Computed values

- AlO(OH) (Pmn21): r2SCAN atomic volume 7.0 Å^3/atom [experimental value: volume 7.05 Å³/atom (diffraction)]
- Ca2Pt9B4 (P-6m2): r2SCAN formation enthalpy -0.67 eV/atom
- orthorhombic calcium manganate: r2SCAN atomic volume 10.2 Å^3/atom
- beta-lithium nitride: derived from r²SCAN and from AFQMC on cohesion (with the RPA's size correction) volumetric cohesive energy from auxiliary-field quantum Monte Carlo 0.344 eV/Å³
- Np2Pt2In (P4/mbm): PBE largest atom-resolved magnetic moment 3.39 Bohr magnetons, saturation magnetic polarisation J_s 0.00 T, magnitude of the spin polarization at the Fermi level 0.0 %, energy of the lowest non-ferromagnetic order relative to the ferromagnetic state -72 meV per magnetic atom
- Li10Ni27Sn3O40 (P1): r²SCAN+U atomic volume 9.2 Å^3/atom
- Tl3PbInTe3 (Fmm2): r²SCAN+rVV10 atomic volume 32.0 Å^3/atom
- CdInCl3 (Pnma): r²SCAN+rVV10 atomic volume 25.7 Å^3/atom
- defect chalcopyrite cadmium thiogallate (I-4): DD-r²SCANH with spin-orbit coupling calculated band gap 3.88 eV [experimental value: band gap 3.58 eV (300 K)]
- Co2Pd2Pt (I4/mmm): r2SCAN net magnetization 1.04 μB/atom
- Cs3LiS2 (P21/m): r2SCAN net magnetization 0.00 μB/atom
- příbramite (copper antimony diselenide): HSEsol formation enthalpy -0.29 eV/atom [experimental value: formation enthalpy -98.49 kJ/mol (powder, 298 K, EMF)]
- SrLuO2Br (Cmcm): PBE net magnetization 0.00 μB/atom
- BaLu2S4 (Pnma): HSE06 atomic volume 24.7 Å^3/atom [experimental value: volume 24.44 Å³/atom (293 K, diffraction)]
- CsMgSb (P63/mmc): HSEsol formation enthalpy -0.57 eV/atom
- Hf2MnIr (Fm-3m): r2SCAN formation enthalpy -0.61 eV/atom
- LiMoF4 (Cmmm): r2SCAN calculated smallest direct gap 2.23 eV
- YRh3Si2 (Imma): r2SCAN net magnetization 0.00 μB/atom
- Cs2CuNbSe4 (Fddd): PBE atomic volume 35.5 Å^3/atom [experimental value: volume 33.39 Å³/atom (293 K, diffraction)]
- VWO5 (P4/n): r²SCAN+U atomic volume 13.7 Å^3/atom
- lithium metagermanate (Li2GeO3) (Cmc21): HSE06 calculated smallest direct gap 5.74 eV [experimental value: optical gap 6.0 eV]
- Ba5Pd5Pt (Amm2): r2SCAN net magnetization 0.00 μB/atom
- NiMn(SeO3)2 (P21/c), transition: Néel: r²SCAN+U fit to orders Néel temperature in the mean-field approximation from a fit to the energies of magnetic configurations 73 K, θ_CW (fit to energies of magnetic configurations) -57 K, magnon bandwidth W from a fit to the energies of magnetic configurations 21 meV, spin-wave velocity (total-energy mapping) 3.1 km/s
- tetragonal calcium metasilicate perovskite (I4/mcm): PBE net magnetization 0.00 μB/atom
- CoPa2O6 (Pbcn): r²SCAN+U calculated band gap 2.75 eV
- CsCuCl3 (C2/c): r²SCAN+rVV10 largest atom-resolved magnetic moment 0.58 Bohr magnetons, saturation magnetic polarisation J_s 0.00 T, energy of the lowest non-ferromagnetic order relative to the ferromagnetic state -4 meV per magnetic atom [experimental value: CsCuCl3 (phase not stated): ordered moment 0.58 μB (for Cu, 4.2 K, neutron diffraction)]
- Ga5Al7O18 (P1): G0W0 from r²SCAN, before the exciton calculated QP gap E_g (G₀W₀, no e–h interaction) 7.40 eV
- MgTi2B2O2 (R-3m): PBE net magnetization 0.00 μB/atom
- MoSeS (R-3m): r²SCAN+D4 formation enthalpy -0.87 eV/atom
- RbLuF4 (R-3m): r2SCAN calculated density 5.68 g/cm³, energy above the convex hull of competing phases 47 meV/atom, atomisation energy per atom 5.34 eV/atom
- ZnFeTiO4 (Imma): r²SCAN+U atomic volume 11.0 Å^3/atom
- LiLu5Se8 (P-1): r²SCAN+rVV10 formation enthalpy -2.01 eV/atom